Simulation summary

Task: estimate the r²SCAN result for Ge substituting for B (site 3 of 3) in AlBP2 (space group P3m1) (1 in 9).
Answer: lattice parameter a 3.557 Å, lattice parameter c 17.99 Å, mean dopant-site bond length (CN = 4) 2.452 Å and volume change per atom 3.132 %

Q: What does GGA-PBE give for a Bi dopant on a Ti site (Bi_Ti) in Ba2O6RuTi (space group P4/mmm) (1 of 4 replaced)?
A: The lattice parameter a is 4.095 Å, the lattice parameter c is 8.184 Å, the mean dopant-site bond length (CN = 6) is 2.233 Å and the volume change per atom is 5.725 %.

Task: estimate the r²SCAN result for NaCl-type ytterbium monosulfide.
Answer: lattice parameter a 5.558 Å, density 7.937 g/cc, mean NN distance 2.779 Å and mean S–neighbor distance (6 nearest neighbors) 2.779 Å
Experimentally, it has a = 5.686 Å (polycrystal, 300 K, X-ray diffraction) and a density of 7.38 g/cm³.

Task: estimate the GGA-PBEsol result for a Zr dopant on a Hf site (Zr_Hf) (next to 3 C and 3 N) in CHf2N (space group R-3m) (-0.5% equibiaxial strain in (0001) ∥ cubic {111}, replacing 1 in every 16).
Answer: lattice parameter a 3.206 Å, lattice parameter c 31.61 Å, mean dopant-site bond length (CN = 6) 2.294 Å and volume change per atom 0.141 %